First-principles data

DFT (r2SCAN) run on ScBiS in P4/nmm finished: mass density = 6.684 g/cm^3, mean nearest-neighbor separation = 2.638 Å, lattice parameter a = 4.148 Å, unit cell dimension c = 8.258 Å, mean bond length between the Bi site and its 4 nearest neighbours = 2.933 Å
HISS+SOC run on Na3AuI2 in I4/mmm finished: mean atomic volume = 32 Å^3/atom
SevenNet-0 (machine-learned potential) run on MnFeNi in Imm2 finished: G_Hill = 56.51 GPa, Young's modulus (Voigt–Reuss–Hill average) = 148.4 GPa, ν_VRH = 0.313, aggregate compressional wave velocity VP = 4.943 km/s, transverse elastic wave velocity in the polycrystal = 2.579 km/s, Debye temperature derived from elastic moduli = 385.8 K; vs experiment: MnFeNi (alloy, Fm-3m): shear modulus 76.1 GPa (293 K)
DFT (LDA) run on bismuth oxyselenide in Immm finished: hole effective mass mh* harmonically averaged over directions = 0.730 m_e; vs experiment: Bi2O2Se (I4/mmm): hole mass 0.3 m_e (single crystal, transverse, ARPES)
r2SCAN+SOC run on PtSe in R3m, +3% (0001) biaxial strain finished: calculated band gap = 0.0 eV
PBEsol+D3 run on cadmium monosulfide in P42/mnm finished: calculated min. direct gap = 1.075 eV; vs experiment: CdS (P63mc): band gap 2.42 eV
r2SCAN+D4 run on Ga2AlBP4 in Amm2 (remark: doubtful) finished: static relative permittivity = 11
PET-OMat-S (machine-learned potential) run on VRuRhPt in Pmmm finished: formation enthalpy = -0.4 eV per atom
r2SCAN+SOC run on Ta2ZrMoP4 in P3m1 finished: electronic density of states near the Fermi level (within about 0.2 eV) = 0.284 states/eV per atom
HSE06+D3 run on ordered InTe0.5Se0.5 in Cm, under uniaxial strain of +2% in the [010] direction finished: calculated band gap = 1.0 eV
optB88-vdW run on tungsten monophosphide in P-6m2 finished: formation enthalpy = -0.4 eV per atom
DFT (PBEsol) run on La2SnSe4 in C2/m (remark: without LO-TO splitting) finished: highest phonon wavenumber at q = 0 (without LO–TO splitting) = 173 cm-1
hybrid DFT (HSE06) run on Rb4H4TeS3 in Cm finished: calculated min. direct gap = 2.326 eV
DFT (PBEsol) run on wurtzite GaAs in P63mc finished: mean atomic volume = 23 Å^3/atom; vs experiment: GaAs (F-43m): volume 22.59 Å³/atom (diffraction)
DFT (r2SCAN) run on magnesium gallium sulfide in Cmcm finished: calculated band gap = 0.4 eV
optB88-vdW run on CaMg2S3 in P-3m1 finished: electron effective mass m* = 0.50 m_e
DFT (r2SCAN) run on BaMnPF in P4/nmm finished: magnetic moment per atom = 1.2 μB per atom
DFT (r2SCAN) run on ordered Cd0.5Hg0.5S in C2, +2.4% equibiaxial strain in (010), other strain components zero (remark: doubtful) finished: mean electronic dielectric constant ε∞ = 7.325, n∞ (orientational average) = 2.707
PET-MAD-S 1.6 (machine-learned potential) run on zircon-type ScVO4 in I41/amd finished: average lattice thermal conductivity at 300 K = 4.385 W m⁻¹ K⁻¹, lattice thermal conductivity perpendicular to the c axis at 300 K = 4.229 W m⁻¹ K⁻¹, κph ∥ c at 300 K = 4.696 W m⁻¹ K⁻¹, directionally averaged lattice thermal conductivity at 300 K without isotope scattering = 4.390 W m⁻¹ K⁻¹
DFT (r2SCAN) run on Zr4ZnSnC2 in P-6m2 finished: formation enthalpy = -0.8 eV per atom
hybrid DFT (HSE06) run on Sc4As3Te in Cmmm finished: incompressibility = 88 GPa
r2SCAN0 run on Al2NP in R3m, under 7.5 GPa finished: calculated band gap = 1.3 eV
SevenNet-0 (machine-learned potential) run on Ti2Pt2GeSi in R3m finished: formation enthalpy = -0.9 eV per atom
PET-OMat-S (machine-learned potential) run on LiLu2RuO6 in P21/c, under uniaxial strain of -0.8% in the [010] direction finished: strain-induced change in total energy = 0.409 meV/atom, uniaxial stress (+ tensile, − compressive) = -1.412 GPa